| crystal | space group | system | lab value | theory | remark | result |
|---|---|---|---|---|---|---|
| 1T-HfSe2 | P-3m1 | temperature: 300 | - | Boltzmann equation in the hybrid HSE06+D3 | - | mean lattice thermal conductivity at 300 K by the Boltzmann equation in HSE06 9.30 W/(m K); lattice thermal conductivity in its worst direction at 300 K by the Boltzmann equation in HSE06 3.20 W/(m K); ratio of the best direction's lattice thermal conductivity to the worst's at 300 K by the Boltzmann equation in HSE06 3.86; mean width of the phonons, as a share of their frequency, at 300 K by the Boltzmann equation in HSE06 2.19 %; share of the lattice thermal conductivity that is tunnelling between modes at 300 K by the Boltzmann equation in HSE06 0.75 % |
| Cu₂InAlTe₄ | I4̄, tetragonal | temperature: 300 | - | Boltzmann equation in the hybrid HSE06 | - | mean lattice thermal conductivity at 300 K by the Boltzmann equation in HSE06 6.71 W/(m K); lattice thermal conductivity in its worst direction at 300 K by the Boltzmann equation in HSE06 6.68 W/(m K); ratio of the best direction's lattice thermal conductivity to the worst's at 300 K by the Boltzmann equation in HSE06 1.01; mean width of the phonons, as a share of their frequency, at 300 K by the Boltzmann equation in HSE06 1.30 %; share of the lattice thermal conductivity that is tunnelling between modes at 300 K by the Boltzmann equation in HSE06 1.00 % |
| AgCd₂GaO₄ | I4̄2m, tetragonal | temperature: 300 | - | Boltzmann equation in the hybrid HSE06 | - | mean lattice thermal conductivity at 300 K by the Boltzmann equation in HSE06 2.21 W/(m K); lattice thermal conductivity in its worst direction at 300 K by the Boltzmann equation in HSE06 2.06 W/(m K); ratio of the best direction's lattice thermal conductivity to the worst's at 300 K by the Boltzmann equation in HSE06 1.22; mean width of the phonons, as a share of their frequency, at 300 K by the Boltzmann equation in HSE06 3.90 %; share of the lattice thermal conductivity that is tunnelling between modes at 300 K by the Boltzmann equation in HSE06 8.00 % |
| titanium(IV) carbonate | Pa3̄, cubic | temperature: 300 | - | Boltzmann equation in the hybrid HSE06 | - | mean lattice thermal conductivity at 300 K by the Boltzmann equation in HSE06 1.40 W/(m K); lattice thermal conductivity in its worst direction at 300 K by the Boltzmann equation in HSE06 1.40 W/(m K); ratio of the best direction's lattice thermal conductivity to the worst's at 300 K by the Boltzmann equation in HSE06 1.00; mean width of the phonons, as a share of their frequency, at 300 K by the Boltzmann equation in HSE06 6.39 %; share of the lattice thermal conductivity that is tunnelling between modes at 300 K by the Boltzmann equation in HSE06 47.22 % |
| chalcopyrite cadmium silicon arsenide | I4̄2d, tetragonal | temperature: 300 | - | Boltzmann equation in the hybrid HSE06 | - | mean lattice thermal conductivity at 300 K by the Boltzmann equation in HSE06 8.44 W/(m K); lattice thermal conductivity in its worst direction at 300 K by the Boltzmann equation in HSE06 7.84 W/(m K); ratio of the best direction's lattice thermal conductivity to the worst's at 300 K by the Boltzmann equation in HSE06 1.11; mean width of the phonons, as a share of their frequency, at 300 K by the Boltzmann equation in HSE06 0.93 % |
| zircon-type terbium vanadate | - | temperature: 300 | - | Boltzmann equation in the hybrid HSE06 | - | mean lattice thermal conductivity at 300 K by the Boltzmann equation in HSE06 7.86 W/(m K); lattice thermal conductivity in its worst direction at 300 K by the Boltzmann equation in HSE06 7.16 W/(m K); ratio of the best direction's lattice thermal conductivity to the worst's at 300 K by the Boltzmann equation in HSE06 1.29; mean width of the phonons, as a share of their frequency, at 300 K by the Boltzmann equation in HSE06 2.00 %; share of the lattice thermal conductivity that is tunnelling between modes at 300 K by the Boltzmann equation in HSE06 5.00 % |
| Tb3GaTe2 | C2/m | temperature: 300 | - | Boltzmann equation in the hybrid HSE06 | without scattering by electrons; metallic, and in good metals electrons carry most of the heat; the lattice part leaves out scattering by electrons, so may be too high | mean lattice thermal conductivity at 300 K by the Boltzmann equation in HSE06 8.37 W/(m K); lattice thermal conductivity in HSE06 at 300 K in the worst direction 7.70 W/(m K); ratio of the best direction's lattice thermal conductivity to the worst's at 300 K by the Boltzmann equation in HSE06 1.18 |
| MgMoN2 | P63/mmc | temperature: 300 | - | Boltzmann equation in the hybrid HSE06 | - | mean lattice thermal conductivity at 300 K by the Boltzmann equation in HSE06 59.69 W/(m K); lattice thermal conductivity in its worst direction at 300 K by the Boltzmann equation in HSE06 31.83 W/(m K); ratio of the best direction's lattice thermal conductivity to the worst's at 300 K by the Boltzmann equation in HSE06 2.31; mean width of the phonons, as a share of their frequency, at 300 K by the Boltzmann equation in HSE06 0.44 %; share of the lattice thermal conductivity that is tunnelling between modes at 300 K by the Boltzmann equation in HSE06 0.25 % |
| Nd₂GeO₅ | P2₁/c, monoclinic | temperature: 300 | - | Boltzmann equation in the hybrid HSE06 | - | mean lattice thermal conductivity at 300 K by the Boltzmann equation in HSE06 1.74 W/(m K); lattice thermal conductivity in its worst direction at 300 K by the Boltzmann equation in HSE06 1.49 W/(m K); ratio of the best direction's lattice thermal conductivity to the worst's at 300 K by the Boltzmann equation in HSE06 1.31; mean width of the phonons, as a share of their frequency, at 300 K by the Boltzmann equation in HSE06 3.30 %; share of the lattice thermal conductivity that is tunnelling between modes at 300 K by the Boltzmann equation in HSE06 28.77 % |
| cadmium polonide | F4̄3m, cubic | temperature: 300 | - | Boltzmann equation in the hybrid HSE06 | - | mean lattice thermal conductivity at 300 K by the Boltzmann equation in HSE06 4.06 W/(m K); lattice thermal conductivity in its worst direction at 300 K by the Boltzmann equation in HSE06 4.06 W/(m K); ratio of the best direction's lattice thermal conductivity to the worst's at 300 K by the Boltzmann equation in HSE06 1.00; mean width of the phonons, as a share of their frequency, at 300 K by the Boltzmann equation in HSE06 2.60 %; share of the lattice thermal conductivity that is tunnelling between modes at 300 K by the Boltzmann equation in HSE06 2.00 % |
| ZnInGaO4 | R3m | temperature: 300 | - | Boltzmann equation in the hybrid HSE06 | - | mean lattice thermal conductivity at 300 K by the Boltzmann equation in HSE06 22.73 W/(m K); lattice thermal conductivity in its worst direction at 300 K by the Boltzmann equation in HSE06 17.53 W/(m K); ratio of the best direction's lattice thermal conductivity to the worst's at 300 K by the Boltzmann equation in HSE06 1.44; mean width of the phonons, as a share of their frequency, at 300 K by the Boltzmann equation in HSE06 1.43 %; share of the lattice thermal conductivity that is tunnelling between modes at 300 K by the Boltzmann equation in HSE06 1.01 % |
| Cu₂GaBSe₄ | I4̄, tetragonal | temperature: 300 | - | Boltzmann equation in the hybrid HSE06 | - | mean lattice thermal conductivity at 300 K by the Boltzmann equation in HSE06 4.74 W/(m K); lattice thermal conductivity in its worst direction at 300 K by the Boltzmann equation in HSE06 4.55 W/(m K); ratio of the best direction's lattice thermal conductivity to the worst's at 300 K by the Boltzmann equation in HSE06 1.13; mean width of the phonons, as a share of their frequency, at 300 K by the Boltzmann equation in HSE06 2.24 %; share of the lattice thermal conductivity that is tunnelling between modes at 300 K by the Boltzmann equation in HSE06 2.86 % |
| CuGa₃As₂Te₂ | P4̄m2, tetragonal | temperature: 300 | - | Boltzmann equation in the hybrid HSE06 | - | mean lattice thermal conductivity at 300 K by the Boltzmann equation in HSE06 11.62 W/(m K); lattice thermal conductivity in its worst direction at 300 K by the Boltzmann equation in HSE06 7.25 W/(m K); ratio of the best direction's lattice thermal conductivity to the worst's at 300 K by the Boltzmann equation in HSE06 1.90; mean width of the phonons, as a share of their frequency, at 300 K by the Boltzmann equation in HSE06 0.70 %; share of the lattice thermal conductivity that is tunnelling between modes at 300 K by the Boltzmann equation in HSE06 1.00 % |
| YCr(BO₃)₂ | R3̄, rhombohedral | temperature: 300 | - | Boltzmann equation in the hybrid HSE06 | without scattering by spins | mean lattice thermal conductivity at 300 K by the Boltzmann equation in HSE06 12.96 W/(m K); lattice thermal conductivity in its worst direction at 300 K by the Boltzmann equation in HSE06 11.37 W/(m K); ratio of the best direction's lattice thermal conductivity to the worst's at 300 K by the Boltzmann equation in HSE06 1.21 |
| strontium copper tellurate | I4/m, tetragonal | temperature: 300 | - | Boltzmann equation in the hybrid HSE06 | without scattering by spins | mean lattice thermal conductivity at 300 K by the Boltzmann equation in HSE06 2.08 W/(m K); lattice thermal conductivity in its worst direction at 300 K by the Boltzmann equation in HSE06 1.76 W/(m K); ratio of the best direction's lattice thermal conductivity to the worst's at 300 K by the Boltzmann equation in HSE06 1.28 |
| zinc tungstate | P2/c, monoclinic | temperature: 300 | thermal conductivity = 4.76 W/(m K) (along a, 300 K, steady-state longitudinal heat flow) | Boltzmann equation in the hybrid HSE06 | - | mean lattice thermal conductivity at 300 K by the Boltzmann equation in HSE06 3.65 W/(m K); lattice thermal conductivity in its worst direction at 300 K by the Boltzmann equation in HSE06 1.94 W/(m K); ratio of the best direction's lattice thermal conductivity to the worst's at 300 K by the Boltzmann equation in HSE06 2.85; mean width of the phonons, as a share of their frequency, at 300 K by the Boltzmann equation in HSE06 2.90 %; share of the lattice thermal conductivity that is tunnelling between modes at 300 K by the Boltzmann equation in HSE06 10.00 % |
| CaGa₂Te₄ | Cccm, orthorhombic | temperature: 300 | - | Boltzmann equation in the hybrid HSE06 | - | mean lattice thermal conductivity at 300 K by the Boltzmann equation in HSE06 1.11 W/(m K); lattice thermal conductivity in its worst direction at 300 K by the Boltzmann equation in HSE06 0.74 W/(m K); ratio of the best direction's lattice thermal conductivity to the worst's at 300 K by the Boltzmann equation in HSE06 2.38; mean width of the phonons, as a share of their frequency, at 300 K by the Boltzmann equation in HSE06 3.15 %; share of the lattice thermal conductivity that is tunnelling between modes at 300 K by the Boltzmann equation in HSE06 9.70 % |
| Sc4C3 | I-43d | temperature: 300 | - | Boltzmann equation in the hybrid HSE06 | - | mean lattice thermal conductivity at 300 K by the Boltzmann equation in HSE06 11.76 W/(m K); lattice thermal conductivity in its worst direction at 300 K by the Boltzmann equation in HSE06 11.76 W/(m K); ratio of the best direction's lattice thermal conductivity to the worst's at 300 K by the Boltzmann equation in HSE06 1.00; mean width of the phonons, as a share of their frequency, at 300 K by the Boltzmann equation in HSE06 1.00 %; share of the lattice thermal conductivity that is tunnelling between modes at 300 K by the Boltzmann equation in HSE06 6.00 % |
| AgMg2InS4 | I-42m | temperature: 300 | - | Boltzmann equation in the hybrid HSE06 | - | mean lattice thermal conductivity at 300 K by the Boltzmann equation in HSE06 3.68 W/(m K); lattice thermal conductivity in its worst direction at 300 K by the Boltzmann equation in HSE06 2.90 W/(m K); ratio of the best direction's lattice thermal conductivity to the worst's at 300 K by the Boltzmann equation in HSE06 1.40; mean width of the phonons, as a share of their frequency, in HSE06 at 300 K 2.0 % |
| Tl₂Te₃O₇ | P1̄, triclinic | temperature: 300 | - | Boltzmann equation in the hybrid HSE06+D3 | relaxed again to a volume 11% smaller than its try's | mean lattice thermal conductivity at 300 K by the Boltzmann equation in HSE06 0.81 W/(m K); lattice thermal conductivity in its worst direction at 300 K by the Boltzmann equation in HSE06 0.528 W/(m K); ratio of the best direction's lattice thermal conductivity to the worst's at 300 K by the Boltzmann equation in HSE06 2.07; mean width of the phonons, as a share of their frequency, at 300 K by the Boltzmann equation in HSE06 4.61 %; share of the lattice thermal conductivity that is tunnelling between modes at 300 K by the Boltzmann equation in HSE06 38.35 % |
| stannite CuZn2GaSe4 | I-42m | temperature: 300 | - | Boltzmann equation in the hybrid HSE06 | - | mean lattice thermal conductivity at 300 K by the Boltzmann equation in HSE06 8.51 W/(m K); lattice thermal conductivity in its worst direction at 300 K by the Boltzmann equation in HSE06 8.16 W/(m K); ratio of the best direction's lattice thermal conductivity to the worst's at 300 K by the Boltzmann equation in HSE06 1.13; mean width of the phonons, as a share of their frequency, at 300 K by the Boltzmann equation in HSE06 1.40 %; share of the lattice thermal conductivity that is tunnelling between modes at 300 K by the Boltzmann equation in HSE06 2.00 % |
| Li₄Fe(As₃O₉)₂·4H₂O | P1̄, triclinic | temperature: 300 | - | Boltzmann equation in the hybrid HSE06 | without scattering by spins | mean lattice thermal conductivity at 300 K by the Boltzmann equation in HSE06 1.14 W/(m K); lattice thermal conductivity in its worst direction at 300 K by the Boltzmann equation in HSE06 1.03 W/(m K); ratio of the best direction's lattice thermal conductivity to the worst's at 300 K by the Boltzmann equation in HSE06 1.23 |
| ordered ZnTe₀.₅S₀.₅ | I4̄2d, tetragonal | temperature: 300 | - | Boltzmann equation in the hybrid HSE06 | - | mean lattice thermal conductivity at 300 K by the Boltzmann equation in HSE06 13.64 W/(m K); lattice thermal conductivity in its worst direction at 300 K by the Boltzmann equation in HSE06 13.48 W/(m K); ratio of the best direction's lattice thermal conductivity to the worst's at 300 K by the Boltzmann equation in HSE06 1.03; mean width of the phonons, as a share of their frequency, in HSE06 at 300 K 1.6 %; share of the lattice thermal conductivity that is tunnelling between modes at 300 K by the Boltzmann equation in HSE06 0.95 % |
| MgAl2S4 | P-3m1 | temperature: 300 | - | Boltzmann equation in the hybrid HSE06+D3 | - | mean lattice thermal conductivity at 300 K by the Boltzmann equation in HSE06 19.54 W/(m K); lattice thermal conductivity in its worst direction at 300 K by the Boltzmann equation in HSE06 3.84 W/(m K); ratio of the best direction's lattice thermal conductivity to the worst's at 300 K by the Boltzmann equation in HSE06 7.14; mean width of the phonons, as a share of their frequency, at 300 K by the Boltzmann equation in HSE06 1.01 %; share of the lattice thermal conductivity that is tunnelling between modes at 300 K by the Boltzmann equation in HSE06 0.61 % |
| Cs₂MnTe₂ | Ibam, orthorhombic | temperature: 300 | - | Boltzmann equation in the hybrid HSE06 | without scattering by spins | mean lattice thermal conductivity at 300 K by the Boltzmann equation in HSE06 0.54 W/(m K); lattice thermal conductivity in its worst direction at 300 K by the Boltzmann equation in HSE06 0.37 W/(m K); ratio of the best direction's lattice thermal conductivity to the worst's at 300 K by the Boltzmann equation in HSE06 2.30 |
| Cu₂ZnSnTe₃Se | Cm, monoclinic | temperature: 300 | - | Boltzmann equation in the hybrid HSE06 | - | mean lattice thermal conductivity at 300 K by the Boltzmann equation in HSE06 6.39 W/(m K); lattice thermal conductivity in its worst direction at 300 K by the Boltzmann equation in HSE06 5.66 W/(m K); ratio of the best direction's lattice thermal conductivity to the worst's at 300 K by the Boltzmann equation in HSE06 1.20; mean width of the phonons, as a share of their frequency, at 300 K by the Boltzmann equation in HSE06 1.71 %; share of the lattice thermal conductivity that is tunnelling between modes at 300 K by the Boltzmann equation in HSE06 1.48 % |
| ScTeS | Cmcm | temperature: 300 | - | Boltzmann equation in the hybrid HSE06 | without scattering by electrons; metallic, and in good metals electrons carry most of the heat; the lattice part leaves out scattering by electrons, so may be too high | mean lattice thermal conductivity at 300 K by the Boltzmann equation in HSE06 5.75 W/(m K); lattice thermal conductivity in its worst direction at 300 K by the Boltzmann equation in HSE06 2.32 W/(m K); ratio of the best direction's lattice thermal conductivity to the worst's at 300 K by the Boltzmann equation in HSE06 3.41 |
| BiRhTe | P213 | temperature: 300 | - | Boltzmann equation in the hybrid HSE06 | - | mean lattice thermal conductivity at 300 K by the Boltzmann equation in HSE06 11.74 W/(m K); lattice thermal conductivity in its worst direction at 300 K by the Boltzmann equation in HSE06 11.74 W/(m K); ratio of the best direction's lattice thermal conductivity to the worst's at 300 K by the Boltzmann equation in HSE06 1.00; mean width of the phonons, as a share of their frequency, at 300 K by the Boltzmann equation in HSE06 0.32 %; share of the lattice thermal conductivity that is tunnelling between modes at 300 K by the Boltzmann equation in HSE06 0.56 % |
| SrZrF6 | Cmme | temperature: 300 | - | Boltzmann equation in the hybrid HSE06 | - | mean lattice thermal conductivity at 300 K by the Boltzmann equation in HSE06 2.09 W/(m K); lattice thermal conductivity in its worst direction at 300 K by the Boltzmann equation in HSE06 1.68 W/(m K); ratio of the best direction's lattice thermal conductivity to the worst's at 300 K by the Boltzmann equation in HSE06 1.55; mean width of the phonons, as a share of their frequency, at 300 K by the Boltzmann equation in HSE06 5.49 %; share of the lattice thermal conductivity that is tunnelling between modes at 300 K by the Boltzmann equation in HSE06 28.83 % |
| titanium trisulfide | P2₁/m, monoclinic | temperature: 300 | thermal conductivity = 3.7 W/(m K) (polycrystal, 95% dense, 325 K, laser flash diffusivity) | Boltzmann equation in the hybrid HSE06+D3 | - | mean lattice thermal conductivity at 300 K by the Boltzmann equation in HSE06 11.02 W/(m K); lattice thermal conductivity in its worst direction at 300 K by the Boltzmann equation in HSE06 2.35 W/(m K); ratio of the best direction's lattice thermal conductivity to the worst's at 300 K by the Boltzmann equation in HSE06 8.27; mean width of the phonons, as a share of their frequency, at 300 K by the Boltzmann equation in HSE06 1.73 %; share of the lattice thermal conductivity that is tunnelling between modes at 300 K by the Boltzmann equation in HSE06 1.52 % |
| NiVO₄ | C2/m, monoclinic | temperature: 300 | - | Boltzmann equation in the hybrid HSE06 | without scattering by spins | mean lattice thermal conductivity at 300 K by the Boltzmann equation in HSE06 13.38 W/(m K); lattice thermal conductivity in its worst direction at 300 K by the Boltzmann equation in HSE06 7.24 W/(m K); ratio of the best direction's lattice thermal conductivity to the worst's at 300 K by the Boltzmann equation in HSE06 2.35 |
| Ba8In8O19 | Cm | temperature: 300 | - | Boltzmann equation in the hybrid HSE06 | - | mean lattice thermal conductivity at 300 K by the Boltzmann equation in HSE06 1.70 W/(m K); lattice thermal conductivity in its worst direction at 300 K by the Boltzmann equation in HSE06 1.52 W/(m K); ratio of the best direction's lattice thermal conductivity to the worst's at 300 K by the Boltzmann equation in HSE06 1.24; mean width of the phonons, as a share of their frequency, at 300 K by the Boltzmann equation in HSE06 4.59 %; share of the lattice thermal conductivity that is tunnelling between modes at 300 K by the Boltzmann equation in HSE06 29.52 % |